Relaxed structures from a DFT study of Ge on Zr's site in PbZrO3 (Pbam)

They can include metastable forms and reference structures, such as a clean host or a free molecule. Learned potentials proposed many of the starting structures, and made any amorphous part.

A periodic cell (GeO96Pb32Zr31, charge -1, atomic moments summing to 0.9 μB), relaxed in r2SCAN:
160
Lattice="0 11.8259 -8.2202 0 -11.8259 -8.2202 -11.8314 0 -8.2202" pbc="T T T"
O -8.919 0.044 -22.469
Pb -10.689 1.664 -20.792
O -10.513 -1.84 -20.566
O -10.267 4.172 -20.628
O -5.89 0.008 -18.879
O -11.82 -5.889 -18.711
O -8.804 -0.062 -18.623
Zr -10.414 -7.371 -18.52
Zr -10.295 -1.446 -18.526
Zr -7.451 1.473 -18.525
Zr -10.414 4.471 -18.525
O -9.098 -3.125 -18.301
O -6.145 -2.788 -18.303
O -11.667 2.844 -18.286
O -8.722 3.074 -18.305
O -11.668 -8.969 -18.227
O -5.745 2.834 -18.226
O -10.017 -6.961 -16.535
O -7.714 -4.763 -16.463
Pb -10.12 -4.409 -16.462
Pb -7.138 -1.516 -16.476
O -4.753 -1.16 -16.457
O -7.097 1.121 -16.458
O -1.181 1.151 -16.452
Pb -4.71 1.526 -16.472
Pb -10.616 1.552 -16.484
Pb -7.678 4.39 -16.486
O -10.078 4.747 -16.469
O -7.69 7.053 -16.459
Pb -10.075 7.464 -16.472
Pb -10.622 -10.154 -16.356
Pb -7.75 -7.413 -16.378
O -10.64 -1.13 -16.449
O -3.139 -3.089 -14.661
O -6.082 -2.886 -14.665
O -5.721 2.809 -14.662
O -8.674 3.1 -14.664
O -2.78 3.096 -14.657
O -9.041 8.76 -14.67
O -9.053 -3.08 -14.628
O -11.615 2.795 -14.638
O -11.638 -9.151 -14.513
O -8.521 -8.714 -14.54
Zr -4.507 -7.38 -14.405
Zr -7.361 -4.427 -14.402
Zr -10.297 -1.468 -14.397
Zr -4.401 -1.482 -14.389
Zr -7.452 1.468 -14.403
Zr -1.581 1.461 -14.408
Zr -4.498 4.441 -14.398
Zr -10.416 4.452 -14.405
Zr -7.339 7.383 -14.403
Zr -10.298 10.367 -14.396
Ge -10.446 -7.144 -14.276
O -6.029 -6.006 -14.256
O -5.917 5.91 -14.264
O -8.907 0.033 -14.23
O -2.989 -0.024 -14.247
O -11.807 -5.86 -14.128
O -8.995 -5.898 -14.046
O -3.006 -5.897 -14.024
O -0.066 -0.075 -14.036
O -5.95 -0.037 -14.02
O -8.885 5.921 -14.042
O -2.945 5.904 -14.012
Pb -7.755 -7.466 -12.519
Pb -4.74 -10.35 -12.392
Pb -1.805 -7.372 -12.369
O -7.57 -4.114 -12.351
Pb -10.65 1.462 -12.378
O -7.242 1.83 -12.353
O -10.186 4.063 -12.367
O -4.294 4.072 -12.351
Pb -7.73 4.449 -12.364
Pb -1.781 4.477 -12.357
O -7.534 7.763 -12.359
O -7.2 -10.004 -12.34
O -4.299 -7.747 -12.341
Pb -10.067 -4.421 -12.307
Pb -4.109 -4.449 -12.318
O -1.649 -4.083 -12.349
O -4.59 -1.856 -12.341
O -10.512 -1.832 -12.337
Pb -7.099 -1.428 -12.299
Pb -1.157 -1.407 -12.333
Pb -4.764 1.478 -12.315
O -1.371 1.785 -12.344
Pb -10.041 7.398 -12.324
Pb -4.125 7.376 -12.329
O -4.574 9.971 -12.342
Pb -7.062 10.341 -12.285
O -2.956 -5.917 -10.666
O -11.828 0.014 -10.688
O -5.927 -0.019 -10.69
O -8.861 5.92 -10.738
O -2.953 5.896 -10.683
O -8.91 -5.883 -10.609
O -0.046 -0.054 -10.603
O -8.841 -0.016 -10.486
O -5.899 5.934 -10.456
O -5.884 -5.887 -10.401
O -2.987 0.019 -10.427
O -0.023 5.92 -10.448
Zr -1.52 -10.347 -10.289
Zr -4.493 -7.384 -10.291
Zr -7.345 -4.474 -10.308
Zr -1.419 -4.441 -10.294
Zr -4.378 -1.471 -10.292
Zr -10.296 -1.433 -10.276
Zr -7.458 1.489 -10.288
Zr -1.52 1.471 -10.302
Zr -4.499 4.444 -10.297
Zr -7.35 7.372 -10.296
Zr -1.434 7.396 -10.283
Zr -4.368 10.373 -10.291
O -5.697 2.781 -10.099
O -8.697 3.088 -10.071
O -2.776 -8.732 -10.03
O -9.056 -3.061 -10.026
O -3.153 -3.104 -10.046
O -6.118 -2.819 -10.045
O -0.178 -2.843 -10.02
O -2.781 3.085 -10.032
O -3.179 8.707 -10.037
O -0.193 9.013 -10.034
Pb -7.129 -1.569 -8.254
Pb -1.189 -1.502 -8.267
Pb -4.662 1.517 -8.262
Pb -1.744 4.38 -8.253
Pb -1.732 -7.441 -8.229
O -4.12 -7.035 -8.231
O -1.758 -4.801 -8.229
Pb -4.18 -4.407 -8.238
O -10.65 -1.114 -8.232
O -4.731 -1.129 -8.238
O -7.073 1.143 -8.245
O -1.177 1.158 -8.226
O -4.151 4.759 -8.237
O -1.799 7.031 -8.234
Pb -4.18 7.446 -8.218
Pb -1.197 10.322 -8.203
O -6.074 -2.846 -6.461
O -0.158 8.96 -6.459
O -3.133 -3.102 -6.426
O -0.191 -2.808 -6.417
O -5.631 2.737 -6.377
O -2.738 3.123 -6.407
Zr -1.428 -4.428 -6.171
Zr -4.377 -1.479 -6.181
Zr -7.414 1.42 -6.193
Zr -1.531 1.474 -6.175
Zr -1.429 7.384 -6.178
O -2.969 0.015 -6.032
O -0.048 5.872 -6.021
O -5.907 -0.041 -5.781
O -0.011 -0.002 -5.784
O -1.647 -4.062 -4.114
Pb -1.152 -1.452 -4.12
O -1.325 1.858 -4.121
O -2.931 -0.013 -2.205

A periodic cell (GeO96Pb32Zr31, charge +1, atomic moments summing to 0.9 μB), relaxed in r2SCAN:
160
Lattice="0 11.8259 -8.2202 0 -11.8259 -8.2202 -11.8314 0 -8.2202" pbc="T T T"
O -8.856 0.003 -22.454
O -11.806 0.057 -22.266
Pb -10.684 1.603 -20.651
O -10.508 -1.851 -20.562
O -5.92 -0.009 -18.878
O -8.833 -0.029 -18.636
Zr -10.426 -7.363 -18.504
Zr -10.29 -1.445 -18.514
Zr -7.451 1.478 -18.526
Zr -10.422 4.453 -18.538
O -11.642 2.817 -18.315
O -5.72 2.804 -18.262
O -8.71 3.095 -18.347
O -9.053 -3.086 -18.189
O -6.122 -2.836 -18.244
O -7.739 -4.945 -16.456
Pb -7.152 -1.482 -16.48
O -7.109 1.167 -16.45
Pb -10.619 1.538 -16.471
Pb -4.715 1.536 -16.463
Pb -7.692 4.39 -16.484
O -10.099 4.726 -16.472
O -7.709 7.048 -16.458
Pb -10.104 7.459 -16.469
Pb -10.583 -10.13 -16.353
Pb -10.178 -4.355 -16.438
O -10.648 -1.123 -16.449
O -4.759 -1.126 -16.443
O -10.206 -7.173 -16.289
Pb -7.901 -7.319 -16.236
O -9.041 -3.104 -14.723
O -3.136 -3.057 -14.669
O -6.083 -2.907 -14.673
O -8.633 -8.722 -14.605
O -11.62 2.787 -14.609
O -5.708 2.785 -14.614
O -8.674 3.118 -14.62
O -2.735 3.128 -14.592
O -9.072 8.727 -14.628
O -11.509 -8.847 -14.55
Zr -4.526 -7.375 -14.404
Zr -7.373 -4.414 -14.39
Zr -10.295 -1.461 -14.384
Zr -4.393 -1.459 -14.39
Zr -7.459 1.476 -14.382
Zr -1.571 1.457 -14.388
Zr -10.423 4.444 -14.395
Zr -4.502 4.441 -14.393
Zr -7.348 7.378 -14.404
Zr -10.285 10.377 -14.401
Ge -10.511 -7.269 -14.348
O -6.079 -6.04 -14.311
O -2.977 0.035 -14.257
O -9.052 -6.045 -14.167
O -8.886 0.007 -14.237
O -5.956 5.878 -14.242
O -3.025 -5.882 -14.034
O -5.963 -0.036 -13.996
O -8.899 5.909 -14.021
O -2.983 5.921 -14.017
O -10.284 -7.65 -12.477
O -7.214 -9.987 -12.352
Pb -7.792 -7.413 -12.449
Pb -1.839 -7.413 -12.355
O -7.622 -4.194 -12.376
Pb -1.782 4.427 -12.374
Pb -7.709 4.477 -12.361
Pb -10.055 7.388 -12.376
Pb -4.737 -10.335 -12.343
O -4.312 -7.753 -12.347
Pb -10.098 -4.462 -12.264
Pb -4.112 -4.436 -12.307
O -1.654 -4.067 -12.337
O -10.508 -1.877 -12.345
O -4.584 -1.839 -12.345
Pb -7.082 -1.401 -12.285
Pb -1.126 -1.449 -12.333
Pb -10.677 1.489 -12.336
Pb -4.766 1.522 -12.306
O -1.309 1.841 -12.348
O -7.27 1.862 -12.315
O -10.211 4.066 -12.311
O -4.312 4.072 -12.34
Pb -4.12 7.361 -12.332
O -7.577 7.719 -12.335
O -4.572 9.978 -12.33
Pb -7.054 10.362 -12.321
O -2.987 -5.903 -10.672
O -5.948 -0.019 -10.672
O -0.008 -0.018 -10.651
O -2.976 5.914 -10.66
O -8.909 -5.919 -10.637
O -8.931 5.918 -10.631
O -8.873 0.033 -10.458
O -5.941 5.898 -10.455
O 0 5.928 -10.453
O -0.039 -5.951 -10.404
O -5.923 -5.919 -10.41
O -2.972 0.006 -10.443
Zr -1.521 -10.353 -10.273
Zr -4.5 -7.379 -10.284
Zr -7.349 -4.471 -10.297
Zr -1.435 -4.45 -10.287
Zr -4.375 -1.468 -10.293
Zr -10.289 -1.436 -10.279
Zr -1.528 1.463 -10.291
Zr -4.505 4.452 -10.287
Zr -7.364 7.369 -10.3
Zr -1.442 7.377 -10.279
Zr -4.377 10.368 -10.279
Zr -7.44 1.498 -10.248
O -2.749 -8.719 -10.087
O -9.092 -3.113 -10.084
O -6.129 -2.827 -10.084
O -11.584 2.776 -10.081
O -5.681 2.765 -10.071
O -3.159 -3.106 -10.041
O -0.179 -2.845 -10.019
O -2.769 3.083 -10.047
O -3.15 8.737 -10.021
O -0.199 9.002 -10.033
O -8.64 3.165 -9.88
O -1.147 -10.561 -8.202
Pb -1.714 -7.441 -8.217
O -4.131 -7.08 -8.227
O -1.787 -4.817 -8.231
Pb -4.165 -4.405 -8.218
Pb -7.113 -1.538 -8.239
Pb -1.191 -1.526 -8.219
O -10.622 -1.172 -8.232
O -4.741 -1.167 -8.232
O -7.06 1.089 -8.228
O -1.169 1.164 -8.232
Pb -4.648 1.533 -8.24
Pb -1.763 4.371 -8.238
O -4.148 4.748 -8.233
O -1.777 7.037 -8.224
Pb -4.178 7.455 -8.219
Pb -1.186 10.294 -8.235
O -0.135 -2.892 -6.473
O -3.098 -3.095 -6.423
O -6.088 -2.848 -6.414
O -5.68 2.761 -6.422
O -2.759 3.103 -6.402
O -0.198 9.013 -6.415
Zr -1.411 -4.477 -6.169
Zr -4.361 -1.491 -6.166
Zr -7.391 1.413 -6.181
Zr -1.536 1.461 -6.172
Zr -1.44 7.38 -6.172
O -0.023 -6.015 -6.031
O -2.978 0.011 -6.038
O -0.023 5.9 -6.01
O -5.907 -0.037 -5.777
O -0.027 -0.048 -5.806
O -1.611 -4.099 -4.124
Pb -1.161 -1.462 -4.09
O -1.325 1.825 -4.118
O -0.021 -0.033 -2.458
O -2.951 0.005 -2.175

A periodic cell (GeO96Pb32Zr31, charge +3, atomic moments summing to 0.9 μB), relaxed in r2SCAN:
160
Lattice="0 11.8259 -8.2202 0 -11.8259 -8.2202 -11.8314 0 -8.2202" pbc="T T T"
O -8.872 -0.032 -22.396
O -10.513 -1.906 -20.529
Pb -10.668 1.353 -20.502
O -11.819 -0.015 -18.9
O -5.948 -0.027 -18.85
O -8.872 -0.035 -18.669
O -11.829 5.923 -18.723
Zr -10.422 4.462 -18.551
Zr -10.304 -1.507 -18.465
Zr -7.454 1.444 -18.504
O -8.685 3.108 -18.476
O -11.807 -5.928 -18.438
O -11.606 2.796 -18.398
O -9.067 -3.123 -18.274
O -6.128 -2.826 -18.263
O -5.754 2.816 -18.25
O -11.702 -8.952 -18.12
Pb -10.596 -10.372 -16.547
Pb -7.645 -7.395 -16.493
Pb -10.129 -4.506 -16.497
Pb -7.109 -1.454 -16.524
Pb -10.633 1.548 -16.454
Pb -7.714 4.448 -16.491
O -10.155 4.62 -16.498
O -7.731 -4.79 -16.359
O -10.642 -1.135 -16.427
O -4.771 -1.109 -16.433
O -7.14 1.143 -16.439
O -1.16 1.104 -16.418
Pb -4.684 1.531 -16.447
O -7.682 7.087 -16.439
Pb -10.101 7.449 -16.425
O -10.601 10.61 -16.428
O -9.965 -7.004 -16.006
O -3.102 -3.037 -14.68
O -11.498 -9.13 -14.602
O -6.039 -2.819 -14.618
O -11.6 2.758 -14.567
O -5.694 2.77 -14.58
O -2.704 3.128 -14.591
O -8.686 -8.757 -14.548
O -9.136 -3.236 -14.542
O -8.655 3.127 -14.542
O -9.106 8.661 -14.527
Ge -10.286 -7.836 -14.407
Zr -4.579 -7.351 -14.382
Zr -7.261 -4.295 -14.397
Zr -10.316 -1.521 -14.396
Zr -4.356 -1.441 -14.366
Zr -1.519 1.449 -14.388
Zr -7.47 1.452 -14.38
Zr -10.445 4.447 -14.397
Zr -4.477 4.436 -14.395
Zr -7.336 7.372 -14.384
Zr -10.309 10.347 -14.367
O -6.122 -6.013 -14.291
O -11.428 -5.253 -14.284
O -8.904 -0.017 -14.177
O -2.995 0.07 -14.245
O -6.011 5.804 -14.207
O -8.907 5.878 -14.116
O -3.053 -5.882 -14.016
O -11.81 0.007 -13.974
O -5.954 -0.019 -13.962
O -3.029 5.967 -13.962
O -0.012 -0.055 -13.946
O -10.037 -7.404 -12.652
Pb -7.667 4.438 -12.519
Pb -1.847 -7.42 -12.419
O -7.675 -4.362 -12.38
Pb -10.649 1.422 -12.437
Pb -4.753 1.49 -12.385
Pb -10.037 7.475 -12.39
Pb -4.751 -10.323 -12.34
O -7.184 -9.975 -12.332
O -4.335 -7.75 -12.33
O -1.631 -4.126 -12.31
O -10.543 -1.895 -12.32
O -4.522 -1.813 -12.329
Pb -1.179 -1.504 -12.277
Pb -7.098 -1.359 -12.254
O -1.345 1.817 -12.336
O -7.269 1.858 -12.313
O -4.313 4.072 -12.317
O -10.258 4.152 -12.299
Pb -1.857 4.37 -12.296
O -7.61 7.604 -12.296
O -4.559 10.002 -12.32
Pb -7.08 10.318 -12.278
Pb -7.638 -7.507 -12.19
Pb -4.09 -4.434 -12.237
Pb -4.214 7.306 -12.214
Pb -10.089 -4.322 -12.144
O -5.929 -0.012 -10.676
O -2.976 -5.915 -10.628
O -11.764 0.037 -10.612
O -2.99 5.916 -10.647
O -8.857 -5.984 -10.487
O -8.798 -0.088 -10.458
O -5.909 -5.929 -10.361
O -2.932 -0.024 -10.394
O -5.883 5.938 -10.4
Zr -1.52 -10.36 -10.266
Zr -4.479 -7.409 -10.26
Zr -7.339 -4.478 -10.294
Zr -10.311 -1.455 -10.269
Zr -4.377 -1.459 -10.283
Zr -7.463 1.486 -10.268
Zr -1.544 1.474 -10.291
Zr -10.393 4.408 -10.322
Zr -4.518 4.421 -10.258
O -8.855 5.817 -10.331
Zr -1.44 7.373 -10.279
Zr -4.364 10.367 -10.278
Zr -1.409 -4.48 -10.244
Zr -7.364 7.349 -10.237
O -9.122 -3.174 -10.13
O -6.132 -2.831 -10.104
O -2.771 3.1 -10.071
O -2.798 -8.763 -10.005
O -3.175 -3.127 -10.027
O -0.218 -2.819 -10.019
O -5.78 2.822 -9.995
O -3.164 8.72 -9.995
O -0.196 8.986 -10.018
O -8.811 2.993 -9.887
Pb -1.689 -7.454 -8.266
Pb -4.231 -4.421 -8.299
Pb -7.129 -1.529 -8.254
O -4.141 -7.058 -8.207
O -1.798 -4.818 -8.19
Pb -1.261 -1.485 -8.224
O -4.798 -1.14 -8.226
O -7.097 1.075 -8.208
O -1.146 1.199 -8.224
Pb -4.706 1.529 -8.213
Pb -1.77 4.393 -8.186
O -4.145 4.72 -8.205
O -1.79 7.005 -8.224
Pb -4.161 7.441 -8.216
Pb -1.234 10.258 -8.211
O -3.157 -3.026 -6.498
O -6.115 -2.841 -6.362
O -0.311 -2.694 -6.372
O -5.709 2.765 -6.399
O -0.17 8.949 -6.415
O -2.744 3.13 -6.328
Zr -1.627 -4.315 -6.161
Zr -4.427 -1.446 -6.151
Zr -7.439 1.411 -6.16
Zr -1.454 7.377 -6.158
O -0.087 -6.532 -6.073
O -2.962 -0.001 -6.059
Zr -1.543 1.468 -6.148
O -0.078 5.852 -6.053
O -5.943 -0.02 -5.758
O -1.663 -4.048 -4.101
Pb -1.179 -1.47 -4.143
O -1.332 1.824 -4.093
O -2.945 -0.006 -2.152

A periodic cell (GeO96Pb32Zr31, charge +4), relaxed in r2SCAN:
160
Lattice="0 11.8259 -8.2202 0 -11.8259 -8.2202 -11.8314 0 -8.2202" pbc="T T T"
O -8.79 -0.084 -22.388
O -11.775 0.023 -22.219
O -10.513 -1.877 -20.542
Pb -10.685 1.389 -20.501
O -11.795 0.037 -18.898
O -5.938 0.007 -18.865
O -11.599 6.198 -18.944
O -8.876 0.008 -18.699
O -11.796 -5.9 -18.475
Zr -10.292 -1.472 -18.472
Zr -7.445 1.476 -18.509
O -8.712 3.153 -18.489
Zr -10.38 4.431 -18.534
O -11.696 2.907 -18.442
O -9.074 -3.117 -18.323
O -6.109 -2.824 -18.238
O -5.765 2.858 -18.243
O -11.709 -8.926 -18.123
Pb -10.609 -10.292 -16.496
Pb -7.659 -7.348 -16.524
Pb -10.132 -4.463 -16.49
Pb -7.12 -1.445 -16.517
O -10.19 4.686 -16.524
O -7.656 7.162 -16.465
O -7.721 -4.785 -16.381
O -10.645 -1.08 -16.437
O -4.765 -1.099 -16.441
O -1.147 1.11 -16.436
O -7.176 1.167 -16.448
Pb -10.63 1.517 -16.44
Pb -4.704 1.576 -16.424
Pb -7.665 4.416 -16.284
Pb -10.14 7.438 -16.332
O -9.98 -6.914 -15.963
O -9.056 -3.095 -14.716
O -3.091 -3.02 -14.712
O -5.787 2.88 -14.652
O -2.78 3.079 -14.666
O -11.619 -8.943 -14.637
O -8.785 -8.812 -14.576
O -6.025 -2.825 -14.621
O -11.612 2.774 -14.567
O -8.721 3.082 -14.612
O -9.121 8.651 -14.498
Zr -7.44 -10.371 -14.396
Ge -10.312 -7.756 -14.391
Zr -4.592 -7.314 -14.386
Zr -7.297 -4.265 -14.43
Zr -10.331 -1.53 -14.411
Zr -4.359 -1.422 -14.374
Zr -7.481 1.446 -14.37
Zr -1.536 1.469 -14.391
Zr -10.456 4.463 -14.408
Zr -4.458 4.451 -14.398
Zr -7.323 7.391 -14.383
Zr -10.302 10.381 -14.381
O -6.143 -5.982 -14.26
O -2.948 0.036 -14.274
O -5.922 5.902 -14.255
O -8.82 5.814 -14.24
O -8.945 0.008 -14.137
O -3.032 -5.873 -14.04
O -5.933 0.028 -14
O -2.924 5.923 -14.005
O -11.075 -4.944 -13.909
O -11.788 0.01 -13.904
O -10.015 -7.384 -12.649
Pb -4.744 -10.318 -12.359
Pb -1.865 -7.391 -12.415
O -7.902 -4.312 -12.436
Pb -10.625 1.451 -12.447
Pb -7.677 4.502 -12.447
Pb -4.128 7.42 -12.379
Pb -10.047 7.553 -12.373
Pb -7.078 10.383 -12.361
O -7.182 -9.957 -12.346
O -4.319 -7.735 -12.34
O -1.628 -4.087 -12.325
O -10.55 -2.206 -12.34
O -4.495 -1.793 -12.348
Pb -1.177 -1.494 -12.281
Pb -4.764 1.492 -12.327
O -1.377 1.806 -12.348
O -7.28 1.893 -12.317
O -4.299 4.086 -12.331
O -10.218 4.202 -12.321
Pb -1.802 4.459 -12.337
O -7.615 7.551 -12.31
O -4.538 10.005 -12.321
Pb -7.616 -7.469 -12.216
Pb -4.082 -4.396 -12.223
Pb -7.132 -1.359 -12.22
Pb -10.085 -4.389 -11.891
O -11.749 0.025 -10.713
O -5.922 0.016 -10.68
O -8.879 -5.911 -10.608
O -2.942 -5.917 -10.638
O -2.874 5.851 -10.613
O -5.917 -5.899 -10.468
O -8.794 -0.121 -10.535
O -2.938 -0.026 -10.412
O -5.884 5.945 -10.384
Zr -1.523 -10.346 -10.279
Zr -4.481 -7.379 -10.26
Zr -7.315 -4.468 -10.251
Zr -1.403 -4.456 -10.253
Zr -4.376 -1.46 -10.301
Zr -10.362 -1.436 -10.254
Zr -7.486 1.496 -10.271
Zr -1.561 1.489 -10.302
Zr -10.4 4.435 -10.345
Zr -4.504 4.46 -10.289
O -8.808 5.775 -10.32
Zr -7.342 7.378 -10.252
Zr -1.472 7.437 -10.27
Zr -4.384 10.387 -10.275
O -9.208 -3.23 -10.153
O -6.197 -2.778 -10.235
O -3.188 -3.135 -10.073
O -0.223 -2.772 -10.072
O -2.803 -8.76 -10.002
O -5.795 2.847 -10.014
O -2.856 3.029 -9.987
O -3.159 8.731 -10.002
O -0.24 9.053 -9.996
O -8.84 2.985 -9.885
Pb -1.688 -7.462 -8.264
Pb -1.29 -1.476 -8.263
O -4.154 -7.014 -8.227
O -1.74 -4.718 -8.182
Pb -4.137 -4.411 -8.194
Pb -7.126 -1.482 -8.218
O -10.55 -1.209 -8.231
O -4.78 -1.228 -8.234
O -7.117 1.057 -8.225
O -1.131 1.187 -8.225
Pb -4.702 1.589 -8.244
Pb -1.825 4.377 -8.206
O -4.172 4.756 -8.208
O -1.744 7.027 -8.239
Pb -4.182 7.466 -8.222
Pb -1.29 10.291 -8.173
O -0.337 -2.624 -6.459
O -3.159 -3.129 -6.351
O -5.739 2.808 -6.428
O -2.785 3.104 -6.37
O -0.17 8.989 -6.419
O -6.128 -2.799 -6.309
Zr -4.385 -1.462 -6.162
Zr -1.453 7.399 -6.172
Zr -1.405 -4.371 -6.133
O -2.903 -0.045 -6.056
Zr -1.539 1.485 -6.149
O -0.019 5.927 -6.064
O -0.025 -6.145 -5.864
O -5.902 0 -5.773
Pb -1.269 -1.429 -4.155
O -1.678 -4.027 -4.11
O -1.364 1.852 -4.098
O -2.91 -0.028 -2.17

A periodic cell (GeO48Pb16Zr15, charge +4), relaxed in r2SCAN with forces of up to 0.13 eV/Å left:
80
Lattice="-5.9157 0 8.2202 5.9157 0 8.2202 0 11.8259 0" pbc="T T T"
O -0.164 8.936 1.844
O 0.12 4.903 1.865
O -0.007 0.177 2.439
O -0.399 5.578 3.042
O 1.79 4.156 3.919
Pb -2.082 4.314 3.887
Pb 1.38 1.286 4.126
O -1.357 2.206 4.067
O -1.647 7.773 4.133
O 1.296 10.035 4.114
Pb 1.821 7.328 4.22
Pb -1.144 10.225 4.202
O -2.64 5.577 5.646
O 0.042 0.075 5.738
O 3.029 5.902 5.882
Zr 1.446 4.392 6.013
O 2.942 11.812 5.997
Zr -1.501 1.447 6.121
O 0.22 6.054 6.088
Zr -1.377 7.33 6.148
Zr -4.356 10.262 6.146
O -2.912 11.749 6.09
Zr 4.376 1.408 6.187
O 3.13 3.081 6.199
Zr 1.539 10.313 6.189
Zr -4.453 4.357 6.265
O -3.233 8.551 6.331
O -0.245 9.052 6.338
O 0.11 2.906 6.39
O 2.783 8.701 6.377
O -2.899 2.908 6.485
Pb -4.604 1.277 7.909
Pb 1.743 7.256 8.043
Pb -1.616 4.309 8.062
Pb 4.194 4.293 8.14
O -1.198 1.176 8.192
Pb 1.174 1.486 8.157
O 1.758 4.638 8.161
O -1.776 7.025 8.177
Pb 4.733 10.167 8.186
Pb -1.266 10.274 8.233
O -4.715 10.634 8.227
O 1.149 10.696 8.208
O 4.657 1.477 8.293
O -4.047 4.69 8.331
O 4.225 7.028 8.252
Pb -4.159 7.354 8.339
O -3.046 8.836 10.033
O -0.17 8.96 10.034
O 0.226 2.735 10.081
O -2.758 3.153 10.074
O 2.807 8.752 10.068
O 3.311 3.239 10.161
Zr 1.348 4.434 10.174
Zr -1.406 7.358 10.248
Zr 4.275 1.334 10.281
Zr -1.532 1.398 10.256
Ge -3.964 4.507 10.282
O -0.076 5.825 10.336
Zr 4.334 7.443 10.305
Zr -4.385 10.317 10.284
Zr 1.466 10.302 10.25
O -3.05 0.064 10.449
O 2.816 0.06 10.444
O -3.124 6.078 10.505
O -0.096 11.759 10.591
O 2.866 5.902 10.685
Pb 1.122 1.439 12.257
O -1.324 1.782 12.331
O 1.634 4.008 12.328
O -1.56 7.694 12.322
O 1.25 10.002 12.337
Pb -1.211 10.185 12.309
Pb 1.718 7.351 12.434
Pb -1.638 4.215 12.489
O 0.108 0.117 14.274
O 0.244 6.024 14.291
Zr -1.352 7.304 14.397
O 0.081 2.938 14.537
O -0.238 9.05 14.6

A periodic cell (GeO48Pb16Zr15, charge +4), relaxed in HSE06 with forces of up to 0.13 eV/Å left:
80
Lattice="-5.9157 0 8.2202 5.9157 0 8.2202 0 11.8259 0" pbc="T T T"
O 0.062 2.958 1.772
O -0.123 8.948 1.871
Ge 1.238 4.264 2.007
O 0.252 5.85 2.141
Zr -1.31 7.236 2.06
O 0.126 0.057 2.356
O 1.461 4.189 3.896
Pb 1.728 7.208 3.966
O -1.398 1.794 4.131
O -1.526 7.595 4.108
O 1.273 10.031 4.149
Pb -1.088 10.197 4.143
Pb -1.798 4.328 4.223
Pb 1.083 1.337 4.257
O 3.078 5.799 5.547
O -0.106 11.802 5.918
O -3.216 0.141 6.012
O 0.052 5.932 6.034
O 2.776 0.132 6.075
O 3.095 3.125 6.143
O -2.969 5.906 6.056
Zr -1.636 1.422 6.187
Zr 4.324 1.436 6.181
Zr 1.334 4.424 6.229
Zr -1.401 7.341 6.19
Zr -4.385 10.267 6.175
Zr 1.576 10.292 6.193
O -3.049 8.828 6.347
O 0.15 2.82 6.372
O -2.777 3.125 6.394
O -0.16 8.988 6.39
O 2.831 8.725 6.465
Pb -1.174 10.258 8.113
O 4.702 1.218 8.166
Pb 1.162 1.481 8.176
O 1.774 4.717 8.182
O 4.193 7.021 8.203
Pb -4.157 7.399 8.196
O -1.345 1.238 8.294
Pb -4.728 1.568 8.263
Pb -1.887 4.368 8.271
Pb 4.161 4.38 8.309
O -1.669 7.167 8.299
Pb 1.824 7.422 8.278
Pb 4.803 10.205 8.328
O 1.199 10.641 8.255
O -4.647 10.677 8.252
O -4.211 4.633 8.453
O 0.082 2.905 10.021
O 3.063 3.01 10.056
O -3.203 8.57 10.144
O 2.825 8.684 10.111
O -0.256 9.208 10.124
O -2.97 3.104 10.239
Zr 1.673 10.349 10.249
Zr -1.469 1.539 10.292
Zr 4.386 1.452 10.291
Zr 1.439 4.436 10.291
Zr -1.319 7.407 10.285
Zr -4.324 10.289 10.323
O 0.275 6.138 10.422
O 3.031 11.789 10.405
O 3.109 5.805 10.541
O 0.053 0.12 10.735
O -2.578 11.476 10.851
O -2.507 5.827 10.978
Pb -0.965 10.37 11.972
Pb 1.862 7.329 12.235
O -1.348 2.289 12.33
Pb -2.29 4.189 12.317
O 1.264 9.959 12.308
O 1.638 4.175 12.369
O -1.442 8.288 12.375
Pb 1.272 1.53 12.465
O -0.375 11.655 13.655
O -0.011 5.9 14.266
Zr 1.377 4.455 14.404
Zr -1.378 7.427 14.378
O 0.278 2.681 14.58
O -0.054 8.898 14.824

A periodic cell (GeO48Pb16Zr15, charge +3, net moment 1 μB), relaxed in HSE06 with forces of up to 0.17 eV/Å left:
80
Lattice="-5.9157 0 8.2202 5.9157 0 8.2202 0 11.8259 0" pbc="T T T"
O 0.403 2.675 1.875
O -0.268 9.105 1.919
O -0.045 5.268 2.113
O 0.37 6.502 2.155
O 0.055 11.808 2.499
O 1.812 4.417 3.783
Pb -1.88 4.351 3.919
Pb -1.115 10.395 4.046
Pb 1.178 1.354 4.093
O -1.308 1.819 4.114
O -1.705 7.581 4.135
O 1.373 9.978 4.128
Pb 1.842 7.61 4.232
O 0.048 11.821 5.793
O 3.06 11.775 5.967
Zr -1.506 1.508 6.146
Zr 1.429 4.476 6.054
O 3.02 5.839 6.078
O 0.08 5.963 6.074
O -2.851 11.783 6.138
Zr 4.425 1.465 6.174
O 3.158 3.092 6.156
O -2.928 5.848 6.173
Zr -1.386 7.366 6.183
Zr -4.303 10.386 6.156
Zr 1.574 10.415 6.185
O 0.195 2.865 6.287
O -3.143 8.682 6.303
O 2.768 8.69 6.305
O -0.136 8.973 6.427
O -2.842 3.026 6.483
Pb 1.765 7.44 8.046
Pb -4.668 1.464 8.089
Pb -1.712 4.483 8.115
Pb 4.096 4.489 8.072
Pb -4.127 7.366 8.146
Pb -1.138 10.391 8.098
O -1.086 1.195 8.225
O 4.756 1.164 8.226
Pb 1.224 1.716 8.188
O 1.686 4.525 8.158
O 4.213 7.153 8.232
Pb 4.784 10.269 8.188
O -4.7 10.567 8.228
O 1.217 10.704 8.213
O -1.767 7.108 8.291
O -4.004 4.774 8.673
O 2.771 8.815 10.023
O 0.288 2.769 10.147
O -0.101 9.025 10.058
O -2.707 3.07 10.184
O 3.233 3.136 10.203
Zr 1.375 4.539 10.231
O -3.186 8.575 10.182
Zr -1.495 1.399 10.265
Zr 4.422 1.477 10.261
Ge -4.306 3.951 10.254
O -0.157 5.835 10.313
Zr -1.295 7.546 10.264
Zr 4.287 7.549 10.266
Zr -4.342 10.302 10.271
Zr 1.559 10.447 10.27
O 3.006 0.044 10.425
O -2.926 11.787 10.395
O 2.933 5.915 10.483
O 0.024 11.824 10.695
Pb 1.196 1.566 12.184
O -1.231 1.824 12.334
O -1.686 7.454 12.298
O 1.422 9.998 12.332
Pb -1.722 4.237 12.406
O 1.603 4.215 12.369
Pb 1.808 7.549 12.516
Pb -1.096 10.422 12.479
O 0.057 11.823 14.056
Zr 1.47 4.423 14.372
O 0.071 5.904 14.439
Zr -1.36 7.333 14.375
O -0.17 8.994 14.481
O 0.171 2.872 14.677
